- ZnCuLi4Si2 in #187: DFT (r2SCAN) magnetic moment 0.00 Bohr magnetons per atom
- Ac2CuSbTe5 in Pnma: DFT (r2SCAN) clamped-ion dielectric permittivity ε(∞) 14.80, frequency of the lowest-lying optic mode at the zone centre 15 cm-1, highest zone-centre vibrational frequency including the LO shift 188 cm-1, ⟨Z*⟩(Sb) 4.96 e, maximum refractive index n over all polarization directions 3.99
- Ba2LaAuO4(O2) in Pmc21: DFT (r2SCAN) atomic volume 17.2 Å^3/atom
- Ge4CO6 in #216: DFT (r2SCAN) ΔHf -1.28 eV/atom
- V2NbO6 in #7: r2SCAN+U compression modulus 196 GPa
- Zr2O3S in #129: DFT (r2SCAN) compression modulus 210 GPa
- AuBiO2 in #62: Meep, on r2SCAN with the gap of HSE06 extinction ratio of the wire-grid polariser at a wavelength of 248 nm 62.8 dB, wire-grid polarizer transmittance at 248 nm 41 %
- Rh2O3(II)-type indium oxide: r2SCANh clamped-ion dielectric permittivity ε(∞) 4.37, frequency of the lowest-lying optic mode at the zone centre 98 cm-1, highest zone-centre vibrational frequency including the LO shift 632 cm-1 [experiment: In2O3 (Ia-3): electronic permittivity = 3.95]
- Fe6Ta5GeSb4 in #160: DFT (r2SCAN) crystal density 11.55 g/cm^3, energy relative to competing phases 71 meV/atom, atomisation energy per atom 5.24 eV/atom, density of states at the Fermi level 0.05 per eV per atom
- Ge3SbTe2 in #164: r2SCAN+rVV10 transport spin polarisation Pt (negative for minority spin) 0.00 %, Fermi velocity (RMS average) 8.97 10⁵ m/s, smallest unscreened plasma frequency for any polarisation direction 6.20 eV, ρ0λ 11.6 10⁻¹⁶ Ω m², minimum ρλ over the transport axes 11.1 10⁻¹⁶ Ω m², resistivity × electron MFP, worst axis 12.6 10⁻¹⁶ Ω m²
- InLa4O3(10-13) in #194: DFT (r2SCAN) surface energy 0.81 J m-2
- vanadium disilicide(311) in #70: DFT (r2SCAN) surface energy 1.96 J m-2
- AlGaLa2O6 in #148, temperature: 300: DFT (r2SCAN) r2SCAN Boltzmann-transport lattice thermal conductivity κl along the best-conducting direction at 300 K 5.62 W/(m K), mean κ_lat at 300 K with no phonon–isotope scattering (r2SCAN phonon BTE) 4.84 W/(m K), τ_4ph⁻¹/τ_tot⁻¹ for heat-carrying modes (r2SCAN-BTE, T = 300 K) 13.0 %, thermal-conductivity-weighted median phonon mean free path at 300 K from r2SCAN BTE calculations 5.6 nm, κ_lat along the a axis at 300 K from the phonon Boltzmann equation in r2SCAN 4.44 W/(m K), κph(300 K) parallel to b from the Peierls–Boltzmann equation at the r²SCAN level 4.44 W/(m K)
- AlCu2Tb in #225: DFT (r2SCAN) crystal density 7.85 g/cm^3, energy relative to competing phases 39 meV/atom, density of states at the Fermi level 0.33 per eV per atom
- GeSbAsTe in #160: r2SCAN+rVV10 modulus of elasticity in shear 22 GPa, modulus of elasticity 54 GPa
- AlZnAsSe in #164: hybrid DFT (HSE06) theoretical Eg^dir 0.20 eV, theoretical electronic band gap Eg with SOC included 0.10 eV
- NiPbNa2O4 in #15, temperature: 300: Boltzmann equation in r2SCAN+U mean relative phonon linewidth at 300 K (r2SCAN+U) 2.3 %, coherence fraction κC/κL at 300 K (r2SCAN+U, BTE) 14.31 %
- Lu2O4 in #164: hybrid DFT (HSE06) theoretical bandgap energy 4.88 eV
- zinc cyanamide(100) in #119: r2SCAN+rVV10 surface energy 0.67 J m-2
- Sc3SbTe2 in #71: r2SCAN+rVV10 ΔHf -1.27 eV/atom
- silicon phosphide in #194: HSE06+D3 atomic volume 19.3 Å^3/atom [experiment: SiP (Cmc21): volume = 20.64 Å³/atom (293 K, diffraction)]
- Co2Si3P in #115, spin-orbit: if heavy: DFT (r2SCAN) phonon-limited resistivity at 300 K along the most conductive direction (r2SCAN, with any spin-orbit correction) 13.82 μΩ cm, ratio of worst-direction to best-direction resistivity in r2SCAN, after any SOC correction 1.10, Ziman resistivity ρe-ph at T = 77 K (r²SCAN plus SOC correction, if any) 1.54 μΩ cm, temperature coefficient of the phonon-limited resistivity at 300 K (r2SCAN, with any spin-orbit correction) 0.404 % per K, r2SCAN Drude scattering time τ of electrons at 300 K, including any SOC correction 12.5 fs, r2SCAN plasma energy including any spin-orbit correction 5.24 eV
- Sn2K2Se3 in #199: DFT (r2SCAN) atomic volume 36.4 Å^3/atom
- Ir6Bi5S2 in R-3m: DFT (r2SCAN) ΔHf 0.11 eV/atom
- calcium metagermanate perovskite in #62: hybrid DFT (HSE06) theoretical bandgap energy 3.85 eV
- Ta2Zr2O9 in #38: hybrid DFT (HSE06) theoretical Eg^dir 4.99 eV, crystal density 6.27 g/cm^3, energy relative to competing phases 8 meV/atom
- Zr2Mg2B2TeO12 in #3, temperature: 300: Boltzmann equation in PET-MAD, on a structure that the potential relaxed and DFT didn't directionally averaged lattice contribution to the thermal conductivity at 300 K (MLFF + BTE) 7.09 W/(m K), maximum directional lattice thermal conductivity κ_lat at T = 300 K (BTE with MLIP force constants) 8.33 W/(m K), LTC in the most thermally resistive direction at 300 K from the phonon Boltzmann equation with MLIP force constants 4.80 W/(m K), max/min LTC anisotropy at 300 K (MLIP-BTE) 1.74, isotropic average of κl at 300 K in the absence of isotopic disorder (MLFF-based Boltzmann transport calculation) 7.22 W/(m K), mean frequency-normalised phonon linewidth at 300 K from MLIP-based Boltzmann transport 1.20 %
- Na4GaAlTa2O10 in Pmc21, (010) surface: DFT (r2SCAN) surface energy 1.15 J m-2
- CuAu-ordered AlInAs2 in #115: hybrid DFT (HSE06) theoretical Eg^dir 1.53 eV
- L10 CdPd: DFT-PBEsol ρ(300 K) for 8 nm × 8 nm wire 13.1 μΩ cm
- WPtGa4 in F222: DFT (r2SCAN) ΔHf -0.22 eV/atom
- InGa2Se4 in Cc, temperature: 300: r2SCAN+rVV10 r2SCAN Boltzmann-transport lattice thermal conductivity κl along the best-conducting direction at 300 K 0.54 W/(m K), mean κ_lat at 300 K with no phonon–isotope scattering (r2SCAN phonon BTE) 0.48 W/(m K), τ_4ph⁻¹/τ_tot⁻¹ for heat-carrying modes (r2SCAN-BTE, T = 300 K) 30.3 %, thermal-conductivity-weighted median phonon mean free path at 300 K from r2SCAN BTE calculations 10.6 nm, κ_lat along the a axis at 300 K from the phonon Boltzmann equation in r2SCAN 0.47 W/(m K), κph(300 K) parallel to b from the Peierls–Boltzmann equation at the r²SCAN level 0.54 W/(m K)